Calculated properties

monoclinic Al2 Cu3 Ni2 in C2/m, #12 / DFT-r2SCAN / average distance between Ni and its 13 nearest neighbours 2.611 Å
tetragonal zirconium monotelluride in P4/nmm, #129, -1.2% (001) biaxial strain / DFT (LDA) / mean atomic volume 23.1 Å3/atom; vs measured: unstrained ZrTe (P-6m2): volume 23.68 Å³/atom (diffraction)
triclinic Ca2 Ge1 O10 Pb1 Zr2 in P1, #1 / r2SCAN+rVV10 (remark: doubtful: it includes the strain energy of another functional's geometry) / formation energy per atom -2.83 eV/atom
tetragonal Au1 La1 O1 Se1 in P4/nmm, #129 / DFT-r2SCAN / calculated energy gap 0.76 eV